First-principles data

Within DFT (PBEsol), Sc2PdSb3 [P-4m2] (-0.75% equibiaxial strain in (001)) is found to have a V/N of 21.8 Å³ per atom.
Bi4Sb2Se9 [Cm] was studied in r²SCAN+D3(BJ), where its V/N equals 28.4 Å³ per atom.
La2Pd4GaAl3 [P-4m2] (uniaxially strained by -3.6% along [001]) was studied in hybrid DFT (HSE06), where its V/N equals 19.6 Å³ per atom.
In the lab, Ag3CuS2 (I41/amd) shows a volume of 18.41 Å³/atom (diffraction). Ag3CuS2 [I41/a] was studied in DFT (r2SCAN), where its V/N equals 19.2 Å³ per atom.
Measurements on CuO (C2/c) find a volume of 10.11 Å³/atom (diffraction). Within OFR2, CuO [C2/m] is found to have a V/N of 9.9 Å³ per atom.
Within SevenNet-0 (machine-learned potential), Y4As3 [R-3m] (external pressure of 4 GPa) is found to have a V/N of 25.0 Å³ per atom.
Sb2RuFeO6 [P4/mmm] was studied in DFT (r2SCAN), where its V/N equals 11.9 Å³ per atom.
Within MACE-MPA-0 (machine-learned potential), Mn3Fe9NiPt2 [Cm] is found to have a V/N of 12.3 Å³ per atom.
CdSnSTe [P4/mmm] was studied in PET-MAD-S 1.6 (machine-learned potential), where its V/N equals 26.6 Å³ per atom.
GeSn8C3 [P3m1] was studied in PET-OMAD-S (machine-learned potential), where its V/N equals 22.3 Å³ per atom.
Within DFT (LDA), NbW4Mo5 [P4/mmm] is found to have a V/N of 15.4 Å³ per atom.
InAl7N2P6 [Pmm2] (uniaxially strained by +1.2% along [010]) was studied in DFT (PBEsol), where its V/N equals 18.0 Å³ per atom.
Within DFT (PBEsol), TiMoGe [Pnma] is found to have a V/N of 15.5 Å³ per atom.
Experiment gives SiO2 (P3221) at ambient pressure a volume of 12.56 Å³/atom (298 K, diffraction). Within hybrid DFT (HSE06), SiO2 [I-42d] (external pressure of 6 GPa) is found to have a V/N of 12.6 Å³ per atom.
anti-CdI2-type Ti2O was studied in PET-OMat-S (machine-learned potential), where its V/N equals 12.3 Å³ per atom.
C4Cl6 [C2/m] (external pressure of 1.5 GPa) was studied in PET-MAD-S 1.6+D3(BJ) (machine-learned potential), where its V/N equals 20.5 Å³ per atom.
Within PET-OMat-S (machine-learned potential), HfZr2Cu [P4/mmm] is found to have a V/N of 20.0 Å³ per atom.
Within DFT (r2SCAN), La4SnSe3 [I4/mmm] (-1.5% uniaxial strain along [110]) is found to have a V/N of 30.2 Å³ per atom.
BaCa3O4 [Cmmm] was studied in mBEEF, where its V/N equals 16.0 Å³ per atom.
Within DFT (r2SCAN), Mg5RhCu [P4/mmm] is found to have a V/N of 18.9 Å³ per atom.
Within DFT (r2SCAN), Ta2Mn3Au [P63/mmc] is found to have a V/N of 13.9 Å³ per atom.
Sr2Mg5Si3 [P4mm] was studied in DFT (r2SCAN), where its V/N equals 23.9 Å³ per atom.
Measurements on In2O3 (R-3c) find a volume of 12.61 Å³/atom (diffraction). Within DFT (PBEsol), In2O3 [C2/m] is found to have a V/N of 12.3 Å³ per atom.
Nb3Sb2 [R-3m] was studied in MACE-MPA-0 (machine-learned potential), where its V/N equals 20.9 Å³ per atom.
Within DFT (PBEsol), W4NiRhAl6 [P-3m1] is found to have a V/N of 13.9 Å³ per atom.
V5Ru3 [P4/mmm] (+1.5% equibiaxial strain in (001)) was studied in r²SCAN+SOC, where its V/N equals 13.5 Å³ per atom.
Within MACE-MPA-0 (machine-learned potential), Pb3MgO [Pm-3m] is found to have a V/N of 25.5 Å³ per atom.
SnPtSSe3 [Pm] was studied in DFT (LDA) (remark: doubtful: it relaxed to a cell whose proportions differ from the given one's by over 8%), where its V/N equals 21.1 Å³ per atom.
As measured, C12H32N2O9 (C2) has a volume of 8.25 Å³/atom (120 K, diffraction). C12H32N2O9 [C2] was studied in rVV10 (remark: doubtful), where its V/N equals 7.9 Å³ per atom.
Ba2TiSTe2Se [Immm] was studied in MS-PBEl, where its V/N equals 31.3 Å³ per atom.
Na2Li2MgZnTe4 [Cm] (uniaxially strained by +3.6% along [010]) was studied in DFT (PBEsol), where its V/N equals 26.9 Å³ per atom.
MnFeZrGe2 [I-4m2] (external pressure of 6 GPa) was studied in SevenNet-l3i5 (machine-learned potential), where its V/N equals 14.7 Å³ per atom.